M-carbon (C)
functional: PET-OMat-S (machine-learned potential)
average volume per atom: 6.0 A^3/atom
experimental value: C (Fd-3m): volume = 5.67 Å³/atom (313 K, diffraction)

Ta<sub>2</sub>SiC (space group P6<sub>3</sub>/mmc, no. 194)
functional: PET-MAD-S 1.6 (machine-learned potential)
average volume per atom: 13.7 A^3/atom

CrTi2HfC2N2 (space group Cm), Cm order with 29% unlike pairs
functional: PET-OMat-S (machine-learned potential)
average volume per atom: 10.3 A^3/atom

Y2Co4Si3P (space group P4mm), -2% uniaxial strain along [110]
functional: r2SCAN
average volume per atom: 14.1 A^3/atom